Calculated properties

Formula & Space group & experiment & Theory & Volume per atom [A^3/atom] \\
\hline
SnGe₃Te₄ & R3m, No. 160 & - & r2SCAN+rVV10 & 28.8 \\
V₃GeN & Cmcm, No. 63 & - & PBEsol & 11.5 \\
Rb2Cr2O7 & C2/c & volume 17.69 Å³/atom (diffraction) & r²SCAN & 17.8 \\
SnHf₃C & Cmcm, No. 63 & - & PBEsol & 17.8 \\
V₃GaO₉ & C2/c, No. 15 & - & r2SCAN+U & 15.0 \\
A15 V₃As & - & - & r²SCAN & 13.1 \\
TlHPO₃ & P2₁/c, No. 14 & - & r2SCAN+rVV10 & 14.6 \\
TiZr₃O₈ & P1, No. 1 & - & r2SCANh & 11.4 \\
Ir₂Sr₃O₇ & P2/c, No. 13 & - & r²SCAN & 13.2 \\
Mg₅Te₄Se & I4̄m2, No. 119 & - & HSEsol & 31.5 \\
CuScSi & P6̄2m, No. 189 & - & r²SCAN & 15.4 \\
Zn₅Ca₂Ge & P2₁/m, No. 11 & - & r²SCAN & 18.6 \\
CaBeSn2P4 & I-4 & - & B3LYP & 25.0 \\
BiIrTe & P213 & - & r²SCAN & 23.6 \\
antiperovskite PbSc₃B & - & volume 19.75 Å³/atom (diffraction) & r2SCAN+rVV10 & 20.2 \\
HfScSb & I4/mmm, No. 139 & - & r²SCAN & 22.7 \\
SnZr₃O₈ & P4̄3m, No. 215 & - & r2SCAN+rVV10 & 11.2 \\
MnSrSb₂ & P4/nmm, No. 129 & - & r²SCAN & 28.5 \\
LaSiO₃F & P6̄2c, No. 190 & volume 13.15 Å³/atom (diffraction) & r²SCAN & 13.1 \\
ZnBa₂N₂ & I4/mmm, No. 139 & volume 22.51 Å³/atom (diffraction) & HSE06 & 22.5 \\
AlNi₆Sc₁₂ & Im3̄, No. 204 & - & r²SCAN & 19.0 \\
CdBeSe2 & I-42d & - & HSE06 & 22.2 \\
CoPt2Al4 & R-3m & - & PBEsol & 14.5 \\
Ca₃BO₃P & P6₃/mmc, No. 194 & - & r2SCAN+rVV10 & 16.2 \\
La₄O₄S₃ & Amm2, No. 38 & - & HSE06 & 19.9 \\
SrGeTeO6 & P312 & volume 13.34 Å³/atom (diffraction) & r²SCAN & 13.5 \\
CoNd₂C & Immm, No. 71 & - & r²SCAN & 23.0 \\
Ni₄TiP₂ & P4₂/mnm, No. 136 & - & r²SCAN & 11.5 \\
AlInAg₂Se₄ & I4̄, No. 82 & - & r²SCAN & 26.3 \\
yttrium sulfide & R3̄c, No. 167 & Y2S3 (P21/m): volume 23.57 Å³/atom (293 K, diffraction) & r²SCAN & 25.4 \\
Al₂Co₁₅Ce₂ & R3̄m, No. 166 & - & r²SCAN & 13.0 \\
chalcopyrite silver aluminum selenide & I4̄2d, No. 122 & volume 23.83 Å³/atom (diffraction) & HSEsol & 24.0 \\